Sc₃CoSi₃ (C2/m); DFT (r2SCAN); net moment 0.00 μB/atom
CsRb₂CrH₆ (Fm-3m); DFT (r2SCAN); net moment 0.00 μB/atom
Sc₈MgC₄ (C2/m); DFT (r2SCAN); net moment 0.11 μB/atom
La₅Mg₄Ag (P4/mmm); DFT (r2SCAN); net moment 0.03 μB/atom
EuGa2 (P6/mmm); DFT (r2SCAN); net moment 0.00 μB/atom
hexagonal MnFeP (P-62m); DFT (r2SCAN); net moment 1.50 μB/atom
Fr2PaTe3 (C2/m); r2SCAN+rVV10; net moment 0.00 μB/atom
Cs₉Fe₂O₈ (C2/c); r2SCAN+U; net moment 0.47 μB/atom
Co3FeO8 (Cc); r2SCAN+U; net moment 0.08 μB/atom
neptunium pentoxide (Np₂O₅) (P2/c); r2SCAN+U; net moment 0.57 μB/atom
FrCoF₆ (P-1); r2SCAN+U; net moment 0.00 μB/atom
Pb₂MgIrO₆ (P2₁/c); DFT (r2SCAN); net moment 0.00 μB/atom
C₂₆H₂₄CoF₂N₈O₁₀ (P-1); r2SCAN+rVV10; net moment 0.04 μB/atom
chromium(III) selenide (Cr₂Se₃) (R-3c); DFT (r2SCAN); net moment 1.20 μB/atom
BaCuO2 (P3121); DFT (r2SCAN); net moment 0.25 μB/atom
CrFeCoGe (Imm2); DFT (r2SCAN); net moment 0.00 μB/atom; vs observed: CrFeCoGe (F-43m): saturation moment per atom = 0.7625 μB (polycrystal, 1.8 K, VSM)
Ca5La (P-6m2); DFT (r2SCAN); net moment 0.00 μB/atom
La₂VRh₃As₄ (P-4m2); DFT (r2SCAN); net moment 0.00 μB/atom
Na₆VF₈ (Fm-3m); r2SCAN+U; net moment 0.20 μB/atom
Sr₂YPtO₆ (Fm-3m); DFT (r2SCAN); net moment 0.10 μB/atom
Ba2NpHfO6 (C2/m); DFT (r2SCAN); net moment 0.00 μB/atom
CoClF₂ (P-1); r2SCAN+U+rVV10; net moment 0.00 μB/atom
Y₅Zn₂In (I4/mcm); DFT (r2SCAN); net moment 0.12 μB/atom
Fe14AlSi (P4/mmm); DFT (r2SCAN); net moment 2.22 μB/atom
LuFe₄Ge₂ (Pnnm); DFT (r2SCAN); net moment 1.37 μB/atom
Zr₆FeBi₂ (P-62m); DFT (r2SCAN); net moment 0.00 μB/atom
Ni₃Ir (C2/m); DFT (r2SCAN); net moment 0.69 μB/atom
LaMg₃Co₈ (R3m); DFT (r2SCAN); net moment 0.99 μB/atom
ThPaPu₂As₄ (P2/m); r2SCAN+rVV10; net moment 0.00 μB/atom
Mg7Mn5O12 (P3m1); r2SCAN+U; net moment 0.00 μB/atom
Zr₃TiAu₄ (P4mm); DFT (r2SCAN); net moment 0.00 μB/atom
CoMn₂SiO₄ (Cm); r2SCAN+U; net moment 0.00 μB/atom